DFT results

Task: estimate the HSE06@PBE result for alpha-Li<sub>3</sub>N (-1% uniaxial strain along [0001]).
Answer: calculated minimum direct band gap 2.377 eV

Q: What does PBE0@PBE give for hexagonal ZnS (#186) (on the lattice of ZnSe)?
A: The calculated minimum direct band gap is 3.409 eV.
Measurements on unstrained ZnS (2H, P63mc) find a band gap of 3.91 eV (2 K, gap at Gamma).

Task: estimate the LDA result for rhombohedral In<sub>3</sub>AlO<sub>6</sub> (#146).
Answer: calculated minimum direct band gap 1.789 eV

Task: estimate the HSE result for LiCaSb (P4/nmm) (+1% biaxial strain in the (001) plane).
Answer: calculated minimum direct band gap 1.527 eV

Task: estimate the MS2 result for Ge7Si (P3m1).
Answer: calculated minimum direct band gap 0.445 eV

Q: What does HSE06@PBE give for a two-dimensional (2D) nanosheet of SnS (on the lattice of SnSe)?
A: The calculated minimum direct band gap is 1.911 eV.

Task: estimate the GGA-PBE result for tetragonal TlAlF<sub>4</sub> (#123).
Answer: calculated minimum direct band gap 4.308 eV

Task: estimate the HSE result for tetragonal CdF<sub>2</sub> (#136).
Answer: calculated minimum direct band gap 4.936 eV
Experiment gives CdF2 (Fm-3m) a smallest direct gap of 8.4 eV.

Q: What does PBE0+D3(BJ) give for tetragonal MgZn<sub>3</sub>O<sub>4</sub> (#115)?
A: The calculated minimum direct band gap is 3.650 eV.
In the lab, Mg0.25Zn0.75O (alloy, wurtzite, P63mc) shows a band gap of 3.8 eV (film, 300 K, optical absorption).

Q: What does HSE06@PBE give for orthorhombic InBN<sub>2</sub> (#51)?
A: The calculated minimum direct band gap is 1.292 eV.

Task: estimate the PBE0@PBE result for monoclinic K<sub>2</sub>MgHfO<sub>4</sub> (#12) (-2% uniaxial strain along [001]).
Answer: calculated minimum direct band gap 6.321 eV

Task: estimate the PBE+D3(BJ) result for trigonal Mo<sub>2</sub>S<sub>3</sub>Se (#156) (+3% uniaxial strain along [1-100], other dimensions held).
Answer: calculated minimum direct band gap 1.141 eV

Task: estimate the HSE06@PBE result for ε-InSe (-2.4% biaxial strain in the (0001) plane, other dimensions held).
Answer: calculated minimum direct band gap 1.274 eV
Measurements on unstrained InSe (P-6m2) find a band gap of 1.31 eV (4 K, near-band-edge photoluminescence peak).

Task: estimate the revPBE result for trigonal B<sub>2</sub>AlP<sub>2</sub>Sb (#156).
Answer: calculated minimum direct band gap 0.941 eV

Q: What does mBJ give for monoclinic SnSi<sub>3</sub>O<sub>8</sub> (#5) (-3.6% biaxial strain in the (001) plane)?
A: The calculated minimum direct band gap is 5.598 eV.

Task: estimate the WC+SOC result for cooperite (PtS) (-0.75% biaxial strain in the (001) plane).
Answer: calculated minimum direct band gap 0.418 eV
Experiment gives unstrained PtS (tetragonal, B17, P42/mmc) an optical gap of 0.8 eV (polycrystal).